DFT results

We ran DFT (PBEsol) on sillimanite (Al₂SiO₅) and found that its formation energy per atom is -3.04 eV per atom. As measured, it has a formation enthalpy of -2586.1 kJ/mol (sillimanite, 298 K, assessed for consistency with phase equilibria).
We ran MACE-MPA-0 (machine-learned potential) on the Sr-Al-Zn compound SrAl₆Zn₄ (space group P6̄m2, #187) and found that its Hill shear modulus is 25.99 GPa, its Hill Young's modulus EH is 68.22 GPa, its C11 is 91.84 GPa, its C12 is 47.45 GPa, its C13 is 43.51 GPa and its C33 is 92.36 GPa.
When CoP2O6 (space group P-31m) (on the lattice of CoAs2O6) is calculated with DFT (PBEsol), the Hill shear modulus is 65.17 GPa, the Hill Young's modulus EH is 159.7 GPa, the C11 is 275.5 GPa, the C12 is 85.97 GPa, the C13 is 11.47 GPa and the C33 is 159.6 GPa.
When Mn3FeGe2F12 (space group C2) is calculated with rev-vdW-DF2+U, the maximum local spin moment is 4.679 Bohr magnetons.
We ran rVV10 on C₁₄H₁₀Cl₄FeO₂S₇ (space group P1̄, #2) and found that its magnetic moment is 0.13 Bohr magnetons per atom.
We ran DFT (r2SCAN) on Ca₂BiInS₅ (calcium bismuth indium sulfide) (space group Cmc2₁, #36) (at 4 gigapascals) and found that its average electron effective mass is 0.31 mₑ.
We ran DFT (r2SCAN) on Y2BiO2 (space group I4/mmm) (+3.6% uniaxial strain along [100]) and found that its D(E) averaged from about 0.2 eV below to about 0.2 eV above EF is 0.124 states/eV per atom and its uniaxial stress σ (positive in tension) is 3.202 GPa.
When Mg2CdZnO4 (space group P3m1) (+2.4% biaxial strain in the (0001) plane) is calculated with optPBE-vdW, the average electron effective mass is 0.26 mₑ.
We ran DFT (PBEsol) on SiO₂ (space group P2₁/c, #14) (-2.25% equibiaxial strain in (100)) and found that its lowest zone-centre optic mode frequency (negative when imaginary) is 13.85 1/cm, its direction-averaged optical dielectric constant is 2.171 and its directionally averaged long-wavelength refractive index is 1.473. When unstrained SiO2 (amorphous) is measured, the electronic permittivity is 2.25. When unstrained SiO2 (quartz, P3121) is measured, the refractive index is 1.544 (optical frequencies).
We ran hybrid DFT (HSE06) on the Co-Ni-Ag-Al compound CoNiAgAl₃ (space group I4/mmm, #139) and found that its D(E) averaged from about 0.4 eV below to about 0.4 eV above EF is 0.356 states/eV per atom.
When AgInSeTe (space group R3m, #160) (-1.2% equibiaxial strain in (0001)) is calculated with LAK, the computed VBM–CBM gap is 0.00 eV.
We ran DFT (r2SCAN) on Ba5SrLa2Zn8 (space group I4/mmm) and found that its mass per unit volume is 5.237 g/cm³, its mean NN distance is 3.353 Å, its lattice parameter a is 5.603 Å, its unit cell dimension c is 31.82 Å and its d_avg (Zn site to first-shell neighbours) is 3.582 Å.
When the Y-W compound Y₂W (space group I4/mmm, #139) (at 8 gigapascals) is calculated with AM05, the volume per atom is 22.1 Å3/atom.
We ran DFT (r2SCAN) on NiFe₃O₆ (nickel iron oxide) (space group Cmmm, #65) (ε_[001] = -1.5%, uniaxial) and found that its longest Fe bond length in the first coordination shell is 1.938 Å and its ⟨ε⊥⟩ is 0.404 %.
When WSiO₄ (space group Pmm2, #25) (Pmm2 site ordering, fraction of unlike pairs = 40%) is calculated with vdW-DF (remark: doubtful: it includes the strain energy of another functional's geometry), the formation energy per atom is -2.16 eV per atom.
When the Co-Ir compound CoIr₃ (space group Pm3̄m, #221) (-2.4% equibiaxial strain in (001)) is calculated with DFT (PBEsol), the volume per atom is 12.8 Å3/atom.
When Hf₂NbTe₆ (hafnium niobium telluride) (space group P3̄1c, #163) is calculated with DFT (LDA), the D(E) averaged from about 0.4 eV below to about 0.4 eV above EF is 0.550 states/eV per atom.
We ran rVV10 on C₅H₇N₁₁O₆ (space group P1̄, #2) (at 0.5 gigapascals) and found that its volume per atom is 9.6 Å3/atom. In experiments on C5H7N11O6 (P-1) at ambient pressure, the volume is 9.97 Å³/atom (150 K, diffraction).
We ran DFT (PBEsol) on Ag₄SiGeS₆ (space group P1, #1) and found that its formation energy per atom is -0.30 eV per atom.
When Be₄CdS₅ (beryllium cadmium sulfide) (space group P3m1, #156) is calculated with DFT (PBEsol), the formation energy per atom is -0.91 eV per atom.
When Zn₆Te₅S (space group I222, #23) is calculated with Stillinger-Weber (force field) (remark: doubtful: it relaxed to a cell whose proportions differ from the given one's by over 8%), the incompressibility is 85 GPa.
When La (space group I4/mmm, #139) is calculated with DFT (r2SCAN), the D(E) averaged from about 0.4 eV below to about 0.4 eV above EF is 1.605 states/eV per atom and the highest phonon frequency at q = 0 for the cell used in the calculation is 80.16 1/cm.
We ran evGW@r2SCAN on Ca₂SnGeO₆ (space group I4/m, #87) and found that its computed direct band gap is 5.105 eV and its median ħω of optical transitions is 12.16 eV.
We ran G0W0+BSE on SrYF5 (space group P4/mmm) and found that its exciton binding energy (lowest direct state) is 1.188 eV, its energy of the first bright exciton is 8.686 eV and its index of refraction at 589 nm (excitons included) is 1.610.